Computed values

DFT (PBEsol) gives the point defect Pb_Pt in L10 PtPd (-0.5% equibiaxial strain parallel to (001), Pb doping level 6.25%) (remark: doubtful) a mean density of states in a window of roughly ±0.4 eV centred on E_F of 1.391 states/eV per atom.

DFT (PBEsol) predicts that the neutral point defect Vac_Ni (site 3 of 3) in HfZrNi2Al2 (space group P-62m) (supercell of 36 atoms) has a mean density of states in a window of roughly ±0.4 eV centred on E_F of 0.556 states/eV per atom.

DFT (LDA) gives a neutral Li-on-Ga antisite in LiMg2Ga (space group Fm-3m) (32-atom cell) a mean density of states in a window of roughly ±0.4 eV centred on E_F of 0.234 states/eV per atom.

DFT (LDA) gives the point defect Ni_Fe in Fe (iron) (space group Fm-3m) (1 of 27 replaced) (remark: doubtful) a mean density of states in a window of roughly ±0.4 eV centred on E_F of 1.609 states/eV per atom.

r2SCAN+D3(BJ) predicts that PbSi2GeSn2 (space group P3m1) has a mean density of states in a window of roughly ±0.4 eV centred on E_F of 0.047 states/eV per atom.

DFT (r2SCAN) gives the neutral point defect Co_Ta in TaIrCo2 (space group P4/mmm) (supercell of 32 atoms) a mean density of states in a window of roughly ±0.4 eV centred on E_F of 0.663 states/eV per atom, a near-E_F spin polarization of -59.05 % and a maximum site-projected spin moment of 2.236 Bohr magnetons.

GFN1-xTB (tight binding) gives Sb substituting for Se in a sheet of PtSe2 (4.17% Sb) a mean density of states in a window of roughly ±0.4 eV centred on E_F of 0.179 states/eV per atom.

DFT (r2SCAN) predicts that ordered Si0.5Sn0.5 (space group P3m1) has a mean density of states in a window of roughly ±0.4 eV centred on E_F of 0.137 states/eV per atom.

DFT (LDA) predicts that a two-dimensional (2D) nanosheet of TaPtS3Se has a mean density of states in a window of roughly ±0.4 eV centred on E_F of 0.464 states/eV per atom.

DFT (r2SCAN) gives the point defect Ag_Os in hcp osmium (+1.5% equibiaxial strain parallel to (0001), Ag doping level 4.17%) a mean density of states in a window of roughly ±0.4 eV centred on E_F of 0.641 states/eV per atom.

DFT (PBEsol) gives MoAl5 (space group P6_322) a mean density of states in a window of roughly ±0.4 eV centred on E_F of 0.200 states/eV per atom.

DFT (r2SCAN) gives the neutral point defect Vac_Ni (site 1 of 2) in Ni3Al5 (space group C2/m) (supercell of 32 atoms) a mean density of states in a window of roughly ±0.4 eV centred on E_F of 0.389 states/eV per atom.

DFT (PBE) predicts that Co (cobalt) (space group Fm-3m) has a mean density of states in a window of roughly ±0.4 eV centred on E_F of 1.089 states/eV per atom, a near-E_F spin polarization of -73.10 % and a maximum site-projected spin moment of 1.733 Bohr magnetons. In experiments on Co (cubic close-packed (fcc), nanocrystalline, Fm-3m), the ordered moment is 1.8 μB (film, 21.6 nm, for Co, 300 K, SQUID magnetometry).

PBE+D3(BJ) predicts that the neutral point defect Vac_Se (site 5 of 7) in ordered NbSe1.75Te0.25 (space group P3m1) (supercell of 36 atoms) (remark: doubtful) has a mean density of states in a window of roughly ±0.4 eV centred on E_F of 0.708 states/eV per atom.

DFT (PBE) predicts that the neutral point defect Vac_N (site 6 of 6) in ordered W0.375Mo0.625N (space group Cm) (supercell of 32 atoms) has a mean density of states in a window of roughly ±0.4 eV centred on E_F of 0.420 states/eV per atom.

WC predicts that NaPd3O4 (space group Pm-3n) (remark: doubtful) has a mean density of states in a window of roughly ±0.4 eV centred on E_F of 0.493 states/eV per atom.

r2SCAN+rVV10 gives Te substituting for Se (next to 3 Zr) in ZrMoSe4 (space group P-6m2) (1 in 16) (remark: doubtful: the average over energy may be far from the value at the Fermi level itself, and can even change the other way) a mean density of states in a window of roughly ±0.4 eV centred on E_F of 0.207 states/eV per atom.

DFT (PBE) predicts that the neutral point defect Al_Pt in PtCuAl3 (space group P3m1) (supercell of 30 atoms) has a mean density of states in a window of roughly ±0.4 eV centred on E_F of 0.270 states/eV per atom.

WC predicts that the point defect Ti_Zr in Hf2ZrN2 (space group R-3m) (25% Ti-doped) has a mean density of states in a window of roughly ±0.4 eV centred on E_F of 0.451 states/eV per atom.

DFT (PBEsol) gives the point defect C_N (site 3 of 3) in ordered Hf0.125Zr0.875N (space group C2/m) (6.25% C-doped) a mean density of states in a window of roughly ±0.4 eV centred on E_F of 0.311 states/eV per atom.

DFT (r2SCAN) gives AgCuAl4 (space group Cmme) a mean density of states in a window of roughly ±0.4 eV centred on E_F of 0.306 states/eV per atom.

revPBE gives the point defect Y_Hf (site 2 of 2) in Hf2ZrTiSi4 (space group Pm) ((001) biaxial strain ε_∥ = +4.5% (ordered-cell indexing), 12.5% Y) a mean density of states in a window of roughly ±0.4 eV centred on E_F of 0.350 states/eV per atom.

PW91 gives FeCoB2 (space group I-4m2) a mean density of states in a window of roughly ±0.4 eV centred on E_F of 0.621 states/eV per atom, a near-E_F spin polarization of -35.89 % and a maximum site-projected spin moment of 1.425 Bohr magnetons.

DFT (PBE) predicts that TaNbWRu9 (space group P3m1) has a mean density of states in a window of roughly ±0.4 eV centred on E_F of 1.024 states/eV per atom.